Calculations on uranium silver phosphide (UAgP2) (I4/mmm) with PET-OMat-S (machine-learned potential) yield a V/N of 18.1 Å³/atom.
With GFN1-xTB (tight binding), we obtain for Ga3P2As (Immm) a V/N of 18.8 Å³/atom.
With PET-OMat-S (machine-learned potential), we obtain for intermetallic Ru2AgCu3 (Amm2) (-1.5% uniaxial strain along [001]) a V/N of 13.7 Å³/atom.
Calculations on intermetallic Co2PdFe4 (I4mm) (+1.6% biaxial strain in the (110) plane) with EAM (force field) yield a V/N of 12.1 Å³/atom.
With r2SCAN+D3(BJ), we obtain for Cd2NF (I41/amd) a V/N of 14.4 Å³/atom.
Calculations on beta-MoGe2 (I4/mmm) with r2SCAN meta-GGA yield a V/N of 15.0 Å³/atom. Experiment gives MoGe2 (Pnma) a volume of 15.65 Å³/atom (diffraction).
With rVV10, we obtain for C6HF2N3O6 (C2) a V/N of 12.3 Å³/atom.
With DFT (PBEsol), we obtain for orthorhombic tridymite (SiO2) (C222_1) (-2% uniaxial strain along [100]) a V/N of 15.0 Å³/atom. When unstrained SiO2 (C2221) is measured, the volume is 15.08 Å³/atom (diffraction).
Calculations on intermetallic AuAg2In2 (I4mm) with DFT (PBEsol) yield a V/N of 19.3 Å³/atom.
Calculations on cesium aluminum selenide (CsAlSe3) (Cc) with DFT (PBEsol) yield a V/N of 32.2 Å³/atom.
Calculations on InAl2 (P-3m1) with WC yield a V/N of 19.8 Å³/atom.
With SG4, we obtain for intermetallic Ca3Ni8In (R3m) (at 15 GPa) a V/N of 13.0 Å³/atom.
Calculations on hexagonal La2O3 with HSE06 hybrid DFT yield a V/N of 16.3 Å³/atom. In the lab, La2O3 (Ia-3) shows a volume of 18.62 Å³/atom (diffraction).
Calculations on Nb2MoS2Se4 (P3m1) with rev-vdW-DF2 yield a V/N of 21.1 Å³/atom.
With rev-vdW-DF2, we obtain for ordered W0.5Mo0.5AsBr (P3m1) a V/N of 20.4 Å³/atom.
Calculations on TaTi2SiC4 (P3m1) (-4.5% biaxial strain in the (10-10) plane) with DFT (PBEsol) yield a V/N of 11.9 Å³/atom.
Calculations on Sn3GeSi2 (C222_1) with HSE06 hybrid DFT yield a V/N of 27.6 Å³/atom.
With HSE06 hybrid DFT, we obtain for ZrScZn4 (P63mc) a V/N of 17.0 Å³/atom.
With DFT (PBEsol), we obtain for intermetallic Co2NiGa (P4/mmm) (spins parallel) a V/N of 11.0 Å³/atom.
Calculations on SbAlP2 (P-4m2) (at 2 GPa) with DFT (PBEsol) yield a V/N of 23.7 Å³/atom.
With PET-MAD-S 1.6 (machine-learned potential), we obtain for In4AlP3Sb2 (Imm2) a V/N of 28.0 Å³/atom.
Calculations on Na2CaMnP2O8 (P-3m1) with HSE06 hybrid DFT yield a V/N of 11.8 Å³/atom.
With HISS, we obtain for intermetallic GdCoPb5 (P4/mmm) (+2% biaxial strain in the (001) plane) a V/N of 27.7 Å³/atom.
Calculations on ordered RuAsTe0.5Se0.5 (P-1) (at 2 GPa) with HSE06 hybrid DFT yield a V/N of 18.2 Å³/atom.